Simulation summary

| Compound | Space group | Method | Remark | V/N [Å^3/atom] | lab value |
|---|---|---|---|---|---|
| ordered Cu₂Zn₀.₅Cd₀.₅PbTe₄ | Amm2, #38 | DFT-PBEsol | - | 29.6 | - |
| Sr4PSbCl2 | P2/m | PET-MAD-S 1.6 (machine-learned potential) | - | 32.5 | - |
| RhAl₃ | P6₃/mmc, #194 | r2SCAN+D3(BJ) | - | 15.0 | - |
| C1b MnPtSn | - | DFT-HSE06 | - | 20.4 | volume = 20.48 Å³/atom (diffraction) |
| Pd₇Au₃ | C2/m, #12 | DFT-r2SCAN | - | 15.7 | - |
| ordered In₀.₈Al₀.₂P₀.₂Sb₀.₈ | I-4m2, #119 | DFT-PBEsol | - | 31.6 | - |
| ordered ZrS₁.₅Se₀.₅ | C2/m, #12 | r2SCAN+rVV10 | - | 24.2 | - |
| Sc₄Ni₈Pt₈Zn₃Au | Fmm2, #42 | DFT-PBEsol | - | 14.5 | - |
| ThCr2Si2-type SrCo₂Si₂ | - | DFT-r2SCAN | - | 16.5 | - |
| K₃InF₄ | R3m, #160 | DFT-HSE06 | - | 20.5 | - |
| BaYb₂NiO₅ | Immm, #71 | DFT-PBEsol | doubtful: the pseudopotential, basis or grid may have caused an error | 12.7 | volume = 13.11 Å³/atom (diffraction) |
| LaSc₃Co₄Ge₂Si₂ | I4mm, #107 | DFT-r2SCAN | - | 17.0 | - |
| Sb₄Te₃SeBr₄ | P3m1, #156 | MACE-MPA-0+D3(BJ) (machine-learned potential) | - | 33.1 | - |
| HfRhPdSn | F-43m | DFT-PBEsol | - | 17.0 | - |
| ordered ZrSe₀.₇₅S₀.₂₅ | I4mm, #107 | DFT-PBEsol | - | 19.2 | - |
| ordered Hf₁.₅Ti₀.₅V₃Mo₂ | Cm, #8 | DFT-r2SCAN | - | 15.8 | - |
| Hf₄Zr₂C₃O₂ | C2, #5 | DFT-PBEsol | - | 13.1 | - |
| Co3AgPd2Sb6 | R-3 | HSE12 | - | 18.7 | - |
| KCo₂Se₂ | I4/mmm, #139 | DFT-HSE06 | doubtful: it relaxed to a cell whose proportions differ from the given one's by over 8% | 22.0 | - |
| Au₆CuAgSn₆ | R3, #146 | HSEsol | - | 21.9 | - |
| K₂PdS₂ | Immm, #71 | r2SCAN+D3(BJ) | - | 23.5 | - |
| Sc₆Sn₂N | Fm-3m, #225 | MACE-MPA-0 (machine-learned potential) | - | 20.5 | - |
| YScSi₃Ge₃ | C2/m, #12 | DFT-PBEsol | - | 18.2 | - |
| CsTbS₂ | R-3m, #166 | SevenNet-l3i5 (machine-learned potential) | - | 29.7 | - |
| Al2Zr2TeSe | P4mm | DFT-r2SCAN | - | 22.0 | - |
| TiPd3Zn4 | P4/mmm | DFT-PBEsol | - | 14.1 | - |
| Pt₅Al | P4/mmm, #123 | EAM (force field) | - | 15.1 | - |
| Tl₂TiCl₂Br₄ | C2/m, #12 | DFT-PBEsol | - | 27.9 | - |
| InAl₂Se₃ | C2/m, #12 | rev-vdW-DF2 | - | 26.7 | - |
| Ta₂MoCo | P4/mmm, #123 | EAM (force field) | - | 15.6 | - |
| RbKPtTe2 | Imm2 | DFT-r2SCAN | - | 34.1 | - |
| V₂O₃ (vanadium(III) oxide) | C2/m, #12 | DFT-PBEsol | - | 9.2 | V2O3 (R-3c): volume = 9.86 Å³/atom (diffraction) |